Calculated properties

Ruddlesden–Popper Ca₃Mn₂O₇ in Cmc2₁, orthorhombic | DFT-LDA | net spin moment: 0.50 μB per atom
rhombohedral beta-CCuNS | GGA-PBEsol (remark: without LO-TO splitting) | ω_max(Γ): 2191 cm⁻¹ [experimental value: highest zone-centre phonon 2173 cm⁻¹ (3-layer polytype, powder, Raman)]
Ge₂N₄Si in Cc, monoclinic | GGA-PBEsol (remark: doubtful) | hole eff. mass (directional harmonic avg.): 1.287 m0
CoRuPt2Ni4 in Pmmm | GGA-PBEsol | net spin moment: 0.31 μB per atom
BiNiO3 in R3c, spins ferromagnetic | r2SCAN meta-GGA (remark: doubtful) | net spin moment: 0.20 μB per atom
GaAlPSb in R3m, -3% biaxial strain in the (10-10) plane | GGA-PBE | calculated energy band gap: 0.18 eV
CuPt-ordered InGaSb2 in R3m | DFT-LDA (remark: without LO-TO splitting) | ω_max(Γ): 217 cm⁻¹
TaAs (tantalum monoarsenide) in P6₃mc, hexagonal | MACE-MPA-0 (machine-learned potential) | V/N: 18.8 Å^3/atom
hexagonal dilithium peroxide, -0.75% equibiaxial strain in (0001) | GGA-PBEsol | V/N: 7.9 Å^3/atom [experimental value: unstrained LiO (P63/mmc): volume 8.37 Å³/atom (diffraction)]
MoCu5 in P6322 | PET-MAD-S 1.6 (machine-learned potential) | ΔHf: 0.29 eV per atom
Mg5AgAuZn5 in Pm, -0.5% biaxial strain in the (010) plane | GGA-PBEsol (remark: doubtful: the average over energy may be far from the value at the Fermi level itself, and can even change the other way) | N(E) within ~0.4 eV of EF: 0.330 states/eV per atom
C₃TaTi₂ in Immm, orthorhombic | GGA-PBE | V/N: 10.6 Å^3/atom